compound  space group  case  theory  remark  result  lab value
In5AlSb6  Pm  -  BEEF-vdW  -  cell volume per atom 36.1 A^3/atom  -
BaGa2GeO6  R3  R3 order with 33% unlike pairs  RS-DDH  -  calculated band gap 3.65 eV  -
ordered Cd0.8Zn0.2S  I-4m2  -  BEEF-vdW  -  single-crystal elastic constant C13 46.42 GPa; single-crystal elastic constant C33 69.62 GPa; single-crystal elastic constant C44 25.06 GPa; median energy of optical transitions 5.528 eV; VRH Poisson's ratio 0.347; longitudinal sound velocity v_l (polycrystalline) 4.183 km s⁻¹  -
Rb2LaReN4  I-4  -  DFT-HSE06  -  calculated band gap 2.92 eV  -
NbW4Si3C8  P3m1  -  PET-MAD-S 1.6 (machine-learned potential)  -  Hill shear modulus 82.89 GPa; Hill-averaged Young's modulus 221.3 GPa; single-crystal elastic constant C11 325.6 GPa; single-crystal elastic constant C12 132.9 GPa; single-crystal elastic constant C13 165.0 GPa; single-crystal elastic constant C33 482.4 GPa  -
AgSn2Sb  R-3m  -1.5% biaxial strain in the (0001) plane  DFT-r2SCAN  -  (0001) out-of-plane strain 2.314 %  -
Li2GeO3 (lithium metagermanate)  Imm2  -  DFT-HSE06  -  E_form -1.99 eV/atom  -
Pd6CuAl2  Fmmm  -  DFT-HSE06  -  E_form -0.77 eV/atom  -
RuAgCo  Pmm2  -  DFT-PBEsol  -  reflectance R at λ = 589 nm 70.27 %; real refractive index (589 nm) 3.093; real refractive index (193 nm) 1.030  -
AgCu2Al4  R-3m  at 4 GPa  DFT-r2SCAN  -  cell parameter a 2.755 Å; c 45.63 Å; density ρ 5.697 g/cc; ⟨d_NN⟩ 2.618 Å; shortest Ag nearest-neighbour distance 2.714 Å; distance from silver to the furthest atom in its first coordination sphere 2.755 Å  -
VWSi2C4  P3m1  -  r2SCAN-L  -  N(E) within ~0.2 eV of E_F 0.321 states/eV per atom  -
Pt7Pb  Fm-3m  on the lattice of Pt7Ge  DFT-r2SCAN  -  ⟨d_NN⟩ 2.786 Å; ⟨d_NN⟩ (Pb site, 12-fold coordination) 2.786 Å  -
PbTi3O7  P21/m  -3% uniaxial strain along [100]  DFT-r2SCAN  -  cell volume per atom 12.0 A^3/atom  -
BiAsSe3  P21/m  -  DFT-r2SCAN  -  CBM effective mass 0.17 mₑ  -
LiScTaCoCu2Al3  Pm  +1.6% biaxial strain in the (001) plane  DFT-PBEsol  -  cell volume per atom 15.1 A^3/atom  -
La2Nb2SiO9  C2/m  -  DFT-PBEsol  -  E_form -3.09 eV/atom  -
Ni3AuSe  Pm-3m  -  DFT-r2SCAN  -  cell volume per atom 15.8 A^3/atom  -
ordered Ge0.25Si0.75O2  P2/m  -  DFT-PBEsol  -  lowest zone-centre optic mode frequency (negative when imaginary) 197.4 cm^-1; average high-frequency dielectric constant 3.663; polarization-averaged long-wavelength refractive index 1.914  -
Sc2GeO4  R-3m  at 4.5 GPa  DFT-PBEsol  -  cell volume per atom 12.1 A^3/atom  -
ScAl6GaN8  P3m1  -  DD-RSH-CAM  -  calculated smallest direct gap 5.198 eV; median energy of optical transitions 10.70 eV  -
Ga6PAs5  R3  -  PET-MAD-S 1.6 (machine-learned potential)  without LO-TO splitting  highest optical phonon frequency at Γ 334 cm^-1  -
TaNi2Pd  Pmmn  -  DFT-r2SCAN  -  N(E) within ~0.2 eV of E_F 0.567 states/eV per atom  -
MgGa2SSe3  P1  +2% uniaxial strain along [001]  r2SCANh  -  calculated smallest direct gap 3.099 eV  -
Hf5CrCo4  P4/mmm  -  DFT-HSE06  doubtful  E_form -0.39 eV/atom  -
MgPb3Sn2Se6  P3m1  -  DFT-PBEsol  -  Hill shear modulus 29.73 GPa; Hill-averaged Young's modulus 75.81 GPa; single-crystal elastic constant C11 91.12 GPa; single-crystal elastic constant C12 33.30 GPa; single-crystal elastic constant C13 43.43 GPa; single-crystal elastic constant C33 83.12 GPa  -
CaPb3Ge2O8  C2  -  PET-OMat-S (machine-learned potential)  -  cell volume per atom 16.2 A^3/atom  -
C7H5Br2NO2  P-1  -  r2SCAN+D3(BJ)  -  calculated smallest direct gap 2.959 eV  -
Fe3Sn  P63/mmc  spins 120° order  SOGGA  -  magnetic moment 0.00 μB/atom  Fe3Sn (P63/mmc): net moment 1.7 μB/atom (at 2 K, by SQUID magnetometry, on a single crystal)
AlGaB4  Immm  -  v2-sregTM  -  N(E) within ~0.2 eV of E_F 0.134 states/eV per atom  -
Hg3ZnS2Se2  P3m1  -  DFT-PBEsol  -  Hill shear modulus 16.05 GPa; Hill-averaged Young's modulus 43.97 GPa; single-crystal elastic constant C11 73.13 GPa; single-crystal elastic constant C12 45.63 GPa; single-crystal elastic constant C13 42.50 GPa; single-crystal elastic constant C33 103.0 GPa  -
NaNbWO6  P-421m  +1% biaxial strain in the (001) plane, other dimensions held  GW (G0W0 from HSE06)  -  calculated smallest direct gap 4.325 eV  -
Bi2Te3-type indium(III) telluride  -  +4.5% shear strain between [1-100] and [11-20]  HSE06+D3(BJ)  -  N(E) within ~0.2 eV of E_F 0.179 states/eV per atom; strain energy 4.981 meV/atom; shear stress τ 1.236 GPa  -